Calculated properties

MgCdGe2Bi2As2 (C2)
functional: PET-OMat-S (machine-learned potential)
shear modulus (Hill average): 13.86 GPa
Young's modulus (Hill average): 37.10 GPa
highest zone-centre vibration of the computed cell: 268.4 cm⁻¹
energy of mixing from MgCdGe2As4 and MgCdGe2Bi4 in the I-4 structure: 25.54 meV/atom
Poisson's ratio (Hill average): 0.339
longitudinal speed of sound in a polycrystal: 3.133 km/s

Li4Te3S (P1)
functional: PBEsol
bulk modulus: 27 GPa

Ag2TeI4 (I4/m)
functional: GFN1-xTB (tight binding)
lowest optical phonon at the zone centre (negative if imaginary): 37.56 cm⁻¹

Mg3Hg3Zn2O8 (P4mm)
functional: r2SCAN
density: 8.246 g/cm³
mean distance to the nearest neighbour: 2.104 Å
lattice constant a: 3.155 Å
lattice constant c: 18.89 Å
mean distance from the Hg site to its 6 nearest neighbours: 2.400 Å

CsRbLi2I4 (Imm2), under biaxial strain of +2% in the (100) plane
functional: r2SCAN
energy relative to the unstrained cell: 2.347 meV/atom
mean in-plane stress, positive in tension: 0.443 GPa

V3Cr (P4/mmm)
functional: PBEsol
remark: without LO-TO splitting
highest zone-center phonon frequency: 303 cm⁻¹

Sc6As2PS3 (C2/m)
functional: TPSS
remark: doubtful: it includes the strain energy of another functional's geometry
energy of mixing from Sc2AsS and Sc2PS in the R-3m structure: 1.564 meV/atom

Ti3VC4 (Pm-3m)
functional: HSE06
density of states within about 0.4 eV of the Fermi level: 0.191 states/eV per atom

InSbTe3 (P2_1/m)
functional: r2SCAN
density: 5.903 g/cm³
mean distance to the nearest neighbour: 2.932 Å
lattice constant a: 7.605 Å
lattice constant b: 4.230 Å
lattice constant c: 10.97 Å
β of the conventional cell: 99.24 °

RbN3 (R-3m)
functional: HSE06
volume: 24 Å³ per atom

Hf2Se3Te (Cm)
functional: r2SCAN
remark: doubtful: it includes the strain energy of another functional's geometry
formation energy: -1.4 eV per atom

InGaP2 (P3m1)
functional: LDA (VWN)
calculated band gap: 0.4 eV
observed: Ga0.5In0.5P (alloy, F-43m): band gap = 1.9 eV (298 K, direct, random alloy (disordered Ga/In))

CdHg4S4Se (R3m)
functional: PBEsol+D3(BJ)
volume: 26 Å³ per atom

AlIr2Sn2 (P-3m1)
functional: HSE06
calculated band gap: 0.0 eV

BaNi2As2 (P-3m1)
functional: HSE06
remark: without LO-TO splitting
highest zone-center phonon frequency: 293 cm⁻¹
observed: BaNi2As2 (tetragonal ThCr2Si2-type, I4/mmm): highest zone-centre phonon = 235.2 cm⁻¹ (single crystal, 300 K, polarised Raman scattering)

Rh3Ga (Pm-3m)
functional: MACE-MPA-0 (machine-learned potential)
bulk modulus: 225 GPa